crystal; space group; case; method; remark; result; experimental value
monoclinic InAl3P2SbAs; Cm, no. 8; (100) biaxial strain, ε = -1%; GGA-PBEsol; -; cell volume per atom 23.8 Å³/atom; -
monoclinic Ag3P11; Cm, no. 8; (100) biaxial strain, ε = -2%; r²SCAN; -; strain perpendicular to the (100) plane 1.100 %; -
monoclinic Ga2ScAlO6; C2/m, no. 12; -; evGW@r²SCAN; -; computed band gap 4.49 eV; -
orthorhombic Ag7Cu; Fmmm, no. 69; -; HSE; -; heat of formation 0.03 eV per atom; -
Al5P2As2Sb; C2; -; GGA-PBEsol; without LO-TO splitting; ω_max(Γ) 413 cm⁻¹; -
trigonal WVSTe3; P3m1, no. 156; FM spin arrangement; DFT-LDA; -; "density of states N(E) averaged over approximately EF ± 0.4 eV 0.465 states/eV per atom; near-EF spin polarization -8.64 %; largest atomic spin magnetic moment 0.580 μ_B"; -
orthorhombic Sn4S3Te; Cmmm, no. 65; -; r²SCAN; -; cell volume per atom 26.4 Å³/atom; -
triclinic Cu2ZnSiTe4; P1, no. 1; -; PBE0; -; computed band gap 1.60 eV; Cu2ZnSiTe4 (stannite, I-42m): band gap 1.47 eV (300 K, direct)
Y2V2O7; Fd-3m; at 4.5 GPa; HSE; -; largest atomic spin magnetic moment 0.995 μ_B; -
TaSnSSe3; P3m1; -; HSE; -; computed band gap 0.00 eV; -
eta-AuSn4; Ccce; -; vdW-DF3-opt1; -; density of states N(E) averaged over approximately EF ± 0.2 eV 0.449 states/eV per atom; -
cubic MoN; Pm-3m, no. 221; -; SevenNet-0 (machine-learned potential); -; "shear modulus (VRH average) 84.87 GPa; VRH Young's modulus 229.7 GPa; E − E(P63/mmc) 94.68 meV atom⁻¹; Poisson's ratio (Hill) 0.353; vL (polycrystal) 6.934 km s⁻¹; transverse elastic wave velocity in the polycrystal 3.302 km s⁻¹"; MoN (P63mc): shear modulus 190 GPa (ultrasonic sound velocities)